| Compound | Space group | System | Functional | Result | experimental value |
|---|---|---|---|---|---|
| orthorhombic InGaAsSb | Pmm2 | Al_Ga defect, substituted fraction x = 1/8 | PBEsol | cell length a 4.283 Å; cell parameter along the b axis 4.325 Å; c-axis length 6.134 Å; ⟨d⟩ from the doped site to its 4 NNs 2.586 Å; relative variation of the volume per atom 0.221 % | - |
| cubic ordered Hg0.75Zn0.25Te | P-43m | Bi_Te defect, substituted fraction x = 1/16 | PBEsol | cell length a 6.408 Å; ⟨d⟩ from the doped site to its 4 NNs 2.765 Å; relative variation of the volume per atom 0.254 % | - |
| Y3AlN4 | P-43m | - | PBEsol | cell length a 5.014 Å; volumetric mass density 4.608 g/cc; avg. NN distance rNN 2.076 Å; average bond length from Y to its 4 closest atoms 2.244 Å | - |
| GaAlO3 | R32 | Zn substituting for Al, 25% Zn | r²SCAN | cell length a 4.918 Å; c-axis length 13.36 Å; ⟨d⟩ from the doped site to its 6 NNs 2.055 Å; relative variation of the volume per atom 2.568 % | - |
| trigonal ordered Sn0.5Ge0.5Se2 | P-3m1 | - | rev-vdW-DF2 | cell length a 3.761 Å; c-axis length 11.93 Å | - |
| tetragonal Nb3Ga2 | P4/mbm | Sc_Nb defect (4-fold site), substituted fraction x = 1/18 | r²SCAN | cell length a 6.926 Å; c-axis length 3.510 Å; ⟨d⟩ from the doped site to its 4 NNs 2.729 Å; relative variation of the volume per atom 0.817 % | - |
| trigonal In3NPAs | P3m1 | - | r²SCAN | cell length a 4.024 Å; c-axis length 19.63 Å | - |
| β-Sn3N4 | P63/m | - | PBEsol | cell length a 8.831 Å; c-axis length 3.435 Å | - |
| monoclinic Sn2ZnO3 | P2_1/m | - | PBE+D3(BJ) | cell length a 5.983 Å; cell parameter along the b axis 4.018 Å; c-axis length 8.687 Å; volumetric mass density 5.638 g/cc; avg. NN distance rNN 2.112 Å; lattice parameter β (conventional cell) 98.38 degrees | - |
| rhombohedral ordered Hf0.25Ti0.75N | R-3m | - | PBE | cell length a 3.069 Å; c-axis length 29.88 Å | - |
| orthorhombic CuHg3S4 | Pmm2 | Ga_Hg defect (site 2 of 2), x_Ga = 16.7% | PBEsol | cell length a 3.946 Å; cell parameter along the b axis 7.977 Å; c-axis length 5.680 Å; ⟨d⟩ from the doped site to its 4 NNs 2.318 Å; relative variation of the volume per atom -2.218 % | - |
| monoclinic ordered Ga0.25Al0.75N | Pm | O_N defect (site 1 of 4), substituted fraction x = 1/16 | PBE | cell length a 5.101 Å; cell parameter along the b axis 3.145 Å; c-axis length 5.500 Å; ⟨d⟩ from the doped site to its 4 NNs 2.025 Å; relative variation of the volume per atom 1.054 % | - |
| B11 TiAg | - | Pd_Ag defect, substituted fraction x = 1/16 | PBEsol | cell length a 2.866 Å; c-axis length 8.039 Å; ⟨d⟩ from the doped site to its 12 NNs 2.861 Å; relative variation of the volume per atom -0.496 % | - |
| tetragonal Pd3Cu | I4/mmm | - | PBEsol | cell length a 3.795 Å; c-axis length 7.721 Å; volumetric mass density 11.43 g/cc; avg. NN distance rNN 2.683 Å; min. internuclear distance 2.683 Å | - |
| Hf2ZrTiO8 | Pm | - | PBE | cell length a 5.410 Å; cell parameter along the b axis 3.455 Å; c-axis length 7.624 Å | - |
| rhombohedral MgScGaO4 | R3m | Pb_Ga defect, substituted fraction x = 1/4 | LDA | cell length a 3.327 Å; c-axis length 25.13 Å; ⟨d⟩ from the doped site to its 5 NNs 2.154 Å; relative variation of the volume per atom 4.979 % | - |
| trigonal ordered MoS0.5Te1.5 | P-3m1 | - | rev-vdW-DF2 | cell length a 3.439 Å; c-axis length 27.31 Å | - |
| trigonal Au3In2Ga4 | P-3m1 | Zn_Ga defect (10-fold site), x_Zn = 6.25% | PBEsol | cell length a 4.421 Å; c-axis length 10.79 Å; ⟨d⟩ from the doped site to its 10 NNs 2.884 Å; relative variation of the volume per atom -0.349 % | - |
| CaSrF4 | R-3m | - | PBEsol | cell length a 3.967 Å; c-axis length 19.35 Å; volumetric mass density 3.849 g/cc; avg. NN distance rNN 2.378 Å; min. internuclear distance 2.335 Å | - |
| rhombohedral YSc4N5 | R-3m | - | PBE | cell length a 3.248 Å; c-axis length 39.77 Å | - |
| tetragonal ordered Ti0.5Zr0.5O2 | I-4m2 | - | PBE | cell length a 3.919 Å; c-axis length 10.26 Å; volumetric mass density 4.278 g/cc; avg. NN distance rNN 1.999 Å; average bond length from Ti to its 6 closest atoms 1.993 Å | Ti0.5Zr0.5O2 (orthorhombic, Pbcn): density 5.15 g/cm³ (theoretical density from unit cell) |
| PtFe | - | (110)-cut slab, with a thickness of about 8 Å | PBEsol | cell length a 3.732 Å; cell parameter along the b axis 3.804 Å; avg. NN distance rNN 2.605 Å; height difference Δz between the highest and lowest atoms 5.617 Å | - |
| AlPS4 | I-4 | Ge substituting for P, 20% Ge | r²SCAN | cell length a 5.549 Å; c-axis length 8.903 Å; ⟨d⟩ from the doped site to its 4 NNs 2.211 Å; relative variation of the volume per atom 0.701 % | - |
| orthorhombic La2GaAl2As | Imm2 | - | PBEsol | cell length a 4.329 Å; cell parameter along the b axis 4.342 Å; c-axis length 14.70 Å; volumetric mass density 5.727 g/cc; avg. NN distance rNN 2.722 Å; min. internuclear distance 2.443 Å | - |
| tetragonal HfSnSi2O8 | I-4m2 | Bi_Si defect (site 2 of 2), substituted fraction x = 1/6 | PBEsol | cell length a 6.588 Å; c-axis length 6.155 Å; ⟨d⟩ from the doped site to its 4 NNs 2.049 Å; relative variation of the volume per atom 3.751 % | - |
| In4AlP5 | I-4 | As substituting for P (next to 4 In), 1 in 15 | PBEsol | cell length a 9.173 Å; c-axis length 5.806 Å; ⟨d⟩ from the doped site to its 4 NNs 2.603 Å; relative variation of the volume per atom 0.680 % | - |
| In2Ga4PSb5 | Pm | Te substituting for Sb (site 2 of 5), 1 in 10 | PBE | cell length a 7.654 Å; cell parameter along the b axis 4.452 Å; c-axis length 10.86 Å; ⟨d⟩ from the doped site to its 4 NNs 2.837 Å; relative variation of the volume per atom 1.243 % | - |
| hexagonal WPb2 | P6_222 | - | PBE | cell length a 5.575 Å; c-axis length 7.625 Å; volumetric mass density 14.52 g/cc; avg. NN distance rNN 2.994 Å; min. internuclear distance 2.994 Å | - |
| PdNi2 | C2/c | - | PBEsol | cell length a 4.448 Å; cell parameter along the b axis 7.667 Å; c-axis length 4.454 Å; volumetric mass density 10.41 g/cc; avg. NN distance rNN 2.510 Å; lattice parameter β (conventional cell) 109.9 degrees | - |
| rhombohedral ordered Sn0.125Si0.875C | R3m | - | PBEsol | cell length a 3.142 Å; c-axis length 61.82 Å | - |
| Ga5AlP3As3 | Pm | - | PBEsol | cell length a 6.799 Å; cell parameter along the b axis 3.926 Å; c-axis length 9.613 Å; volumetric mass density 4.486 g/cc; avg. NN distance rNN 2.389 Å; lattice parameter β (conventional cell) 90.03 degrees | - |
| orthorhombic YNiC2 | Amm2 | - | r²SCAN | cell length a 3.609 Å; cell parameter along the b axis 4.490 Å; c-axis length 5.984 Å | a = 3.572, b = 4.507, c = 6.032 Å (single crystal, 320 K, single-crystal X-ray diffraction, on the paper's own axes) |